Simulation summary

Within PBEsol, NbCrN (P4/nmm) (-1% uniaxial strain along [001]) is found to have an average volume per atom of 10.8 Å³ per atom. In the lab, unstrained NbCrN (P4/nmm) shows a volume of 11.36 Å³/atom (diffraction).
Ag2CuAsSe4 (I-4, tetragonal) was studied in r2SCAN, where its theoretical density equals 5.715 g/cm3, its average nearest-neighbour interatomic distance equals 2.453 angstrom, its a equals 5.972 angstrom, its unit-cell edge length c equals 10.92 angstrom and its mean distance d_avg of the 4 nearest atoms from the As site equals 2.395 angstrom.
Within HSE06, NiCu3Al4 (P4/mmm) is found to have a calculated band gap of 0.00 eV.
MgHgZn2S4 (R3m) (+1.2% biaxial strain in the (0001) plane) was studied in PET-MAD-S 1.6+D3(BJ) (machine-learned potential), where its average volume per atom equals 21.8 Å³ per atom.
Within HSE06, Zr2CuHg (P4/mmm, tetragonal) is found to have a calculated band gap of 0.00 eV.
ordered Ge0.25Si0.75 (P-4m2, tetragonal) ((001) biaxial strain, ε = +0.75%) was studied in r2SCAN (remark: doubtful: two programs disagree under PBEsol), where its average lattice thermal conductivity at room temperature equals 84.19 W m⁻¹ K⁻¹ and its κL along the c axis at room temperature equals 70.81 W m⁻¹ K⁻¹. In the lab, Ge0.25Si0.75 (alloy, amorphous) shows a thermal conductivity of 0.76 W/(m K) (298 K, cross-plane, sputtered film) and a thermal conductivity of 0.76 W/(m K) (film, differential 3-omega).
wolframite-type MgMoO4 (P2/c, monoclinic) was studied in PBEsol, where its CBM effective mass equals 1.78 m0.
Within r2SCAN, Co3N (P-6m2, hexagonal) (remark: without LO-TO splitting) is found to have a highest-frequency Γ mode without LO–TO splitting of 555 1/cm.